DFT results

## CrB-type ScSi (space group Cmcm, orthorhombic), spin-orbit: if heavy
DFT-r2SCAN results
phonon-limited resistivity at 300 K along the most conductive direction (r2SCAN, with any spin-orbit correction): 8.71 μΩ-cm
ratio of worst-direction to best-direction resistivity in r2SCAN, after any SOC correction: 5.42
phonon-limited resistivity at 77 K from the Ziman formula (r2SCAN, including any spin-orbit correction): 1.43 μΩ-cm
phonon-limited TCR at 300 K (r2SCAN, including any SOC correction): 0.411 % per K
τ_Drude(300 K): 17.2 fs
ħω_p (r²SCAN): 4.01 eV

## RuHoGe (space group Pnma, orthorhombic)
DFT-r2SCAN results
Fermi speed: 2.85 10⁵ m/s

## A-site-ordered perovskite Sn₄Cu₃SrO₁₂
r2SCAN+U results
volume: 11 Å³ per atom

## BeZnSe₂ (space group R3m, rhombohedral), temperature: 300
Boltzmann equation in PBEsol results
isotropic average of κ_ph at T = 300 K from the Peierls-Boltzmann equation at the PBEsol level: 22.54 W/m-K
smallest eigenvalue of κ_lat (PBEsol, phonon BTE, T = 300 K): 19.16 W/m-K
max/min anisotropy ratio of κ_lat at 300 K from Boltzmann transport calculations using the PBEsol functional: 1.27
phonon ⟨Γ/ω⟩ at 300 K (PBEsol, BTE): 0.65 %
coherence fraction κ_C/κ_L at 300 K (PBEsol, BTE): 0.24 %

## orthorhombic BeSiN₂, (320) slab
r2SCAN+rVV10 results
remark: may be polar
specific surface energy: 3.0 J/m2

## SnMnGeO₆ (space group Pna2₁, orthorhombic)
r2SCAN+U results
remark: without scattering by spins
κ_L along a at 300 K (BTE, r2SCAN+U): 16.94 W/m-K
lattice contribution to the thermal conductivity along b at 300 K (Peierls–Boltzmann equation, r2SCAN with a Hubbard U correction): 15.21 W/m-K
lattice thermal conductivity along the c axis at 300 K (BTE, r2SCAN+U): 15.46 W/m-K
phonon thermal conductivity κ_ph in the direction where it is highest, from the Boltzmann equation with r2SCAN+U at 300 K: 16.94 W/m-K
directionally averaged isotopically pure lattice thermal conductivity κ_lat at 300 K from the Boltzmann transport equation with r²SCAN+U: 16.29 W/m-K

## FeMg₂SbO₆ (space group R3, rhombohedral)
r2SCAN+U results
largest atom-resolved magnetic moment: 3.98 μ_B
saturation magnetisation μ_0M_s: 0.00 T
energy gain of the FM state over the most stable alternative spin configuration: -6 meV per magnetic atom

## ZnAs (space group Pbca, orthorhombic)
DFT-r2SCAN results
volume: 19 Å³ per atom
experiment: volume = 19.46 Å³/atom (100 K, diffraction)